Calculated properties

According to B1WC, FrCu3S2 in P-3m1 has a calculated largest energy gap near the Fermi level of 2.725 eV and a calculated electronic gap between occupied and empty levels of 2.725 eV.

At the HSE level, an isolated sheet of Hf₂SSe₃ shows a calculated largest energy gap near the Fermi level of 1.495 eV and a calculated electronic gap between occupied and empty levels of 1.495 eV.

According to r²SCAN, substitutional phosphorus on the oxygen site (P_O) (site 3 of 7) in monoclinic Zr₂La₂GeO₉ in C2/m (substitution level 1/18) (remark: doubtful) has a calculated largest energy gap near the Fermi level of 1.240 eV.

At the HSE06+D3(BJ) level, Se substituting for Te (site 2 of 2) in BiTe2Br4 in P-1 (1 in 8) shows a calculated largest energy gap near the Fermi level of 1.411 eV and a calculated electronic gap between occupied and empty levels of 1.411 eV.

At the HSEsol level, substitutional lead on the silicon site (Pb_Si) in stishovite (SiO₂) in P4₂/mnm (substitution level 1/16) shows a calculated largest energy gap near the Fermi level of 5.620 eV and a calculated electronic gap between occupied and empty levels of 5.620 eV. Measurements on undoped SiO2 (P42/mnm) find an optical gap of 8.75 eV (single crystal, 290 K, optical absorption threshold).

According to r²SCAN, Si substituting for N (site 1 of 3) in Mg3CrN4 in Pmn21 (12.5% Si) has a calculated largest energy gap near the Fermi level of 0.328 eV and a calculated electronic gap between occupied and empty levels of 0.000 eV.

At the B3PW91 level, a neutral native germanium interstitial (Geᵢ) in monoclinic Sn₃Ge₃Si₄ in Cm (cell size N_atoms = 30) shows a calculated largest energy gap near the Fermi level of 0.647 eV and a calculated electronic gap between occupied and empty levels of 0.647 eV.

At the WC level, rhombohedral ZrBi₂CaO₆ in R3 shows a calculated largest energy gap near the Fermi level of 3.254 eV and a calculated electronic gap between occupied and empty levels of 3.254 eV.

According to HSE, famatinite-type Ga₃InP₄ has a calculated largest energy gap near the Fermi level of 2.263 eV and a calculated electronic gap between occupied and empty levels of 2.263 eV.

According to r²SCAN, substitutional germanium on the gallium site (Ge_Ga) in monoclinic AlGaIn₂S₆ in C2/c (substitution level 1/4) has a calculated largest energy gap near the Fermi level of 1.594 eV and a calculated electronic gap between occupied and empty levels of 0.000 eV.

According to GFN1-xTB (tight binding), monoclinic TiSi₇C₈ in Cm has a calculated largest energy gap near the Fermi level of 0.872 eV and a calculated electronic gap between occupied and empty levels of 0.872 eV.

According to DD-r2SCANH, tetragonal SnAl₂Te in I-42d has a calculated largest energy gap near the Fermi level of 1.662 eV and a calculated electronic gap between occupied and empty levels of 1.662 eV.

According to HISS, an isolated sheet of PdF₄ has a calculated largest energy gap near the Fermi level of 1.802 eV and a calculated electronic gap between occupied and empty levels of 1.802 eV.

According to DFT-LDA, substitutional selenium on the tellurium site (Se_Te) in tetragonal Ga₂S₂Te in I4₁md (substitution level 1/6) has a calculated largest energy gap near the Fermi level of 1.870 eV and a calculated electronic gap between occupied and empty levels of 1.870 eV.

At the mBEEF level, a neutral O vacancy (site 5 of 6) in MgCdZn4O6 in Pm (24-atom cell) shows a calculated largest energy gap near the Fermi level of 1.496 eV and a calculated electronic gap between occupied and empty levels of 1.496 eV.

At the r²SCAN level, substitutional phosphorus on the sulfur site (P_S) (next to 2 Th) in triclinic ThCs₂H₂S₄ in P-1 (substitution level 1/16) shows a calculated largest energy gap near the Fermi level of 1.632 eV and a calculated electronic gap between occupied and empty levels of 0.736 eV.

At the r2SCAN50 level, substitutional barium on the rubidium site (Ba_Rb) in triclinic RbCN₅O₂ in P1 (substitution level 1/4) (remark: doubtful) shows a calculated largest energy gap near the Fermi level of 4.374 eV.

According to HSE, trigonal Y₂SSeH₂ in P-3m1 has a calculated largest energy gap near the Fermi level of 2.783 eV and a calculated electronic gap between occupied and empty levels of 2.783 eV.

At the RS-DDH level, a neutral S vacancy (site 1 of 4) in CdZn3S4 in R3m (32-atom cell) shows a calculated largest energy gap near the Fermi level of 2.632 eV and a calculated electronic gap between occupied and empty levels of 2.632 eV. Measurements on Cd0.25Zn0.75S (alloy, P63mc) find a band gap of 3.2 eV (film, optical absorption).

According to r²SCAN, Si substituting for C (site 1 of 2) in NaLa2C3O9F in P-6m2 (1 in 9) has a calculated largest energy gap near the Fermi level of 4.414 eV and a calculated electronic gap between occupied and empty levels of 4.414 eV.

At the rVV10 level, PbSnS2 in R3m shows a calculated largest energy gap near the Fermi level of 0.675 eV and a calculated electronic gap between occupied and empty levels of 0.675 eV. When PbSnS2 (Pnma) is measured, the optical gap is 1.05 eV.

At the HSE level, Ca substituting for Cu (site 1 of 5) in Cu2WO4 in P-1 (1 in 8) shows a calculated largest energy gap near the Fermi level of 1.402 eV, a calculated electronic gap between occupied and empty levels of 1.151 eV and a total spin moment per cell of 1 μB. As measured, undoped Cu2WO4 (P1) has a band gap of 1.97 eV (powder, diffuse reflectance).

According to SCAN+rVV10, Cr substituting for Mo in wolframite-type MgMoO4 in P2/c (1 in 4) has a calculated largest energy gap near the Fermi level of 1.947 eV and a calculated electronic gap between occupied and empty levels of 1.947 eV. In experiments on undoped MgMoO4 (C2/m), the band gap is 4.97 eV (single crystal, optical absorption edge).

At the HSE level, monoclinic NiC₄N₂H₈O₄ in C2/m shows a calculated largest energy gap near the Fermi level of 3.497 eV, a calculated electronic gap between occupied and empty levels of 3.497 eV and a largest on-site spin moment of 1.708 μB.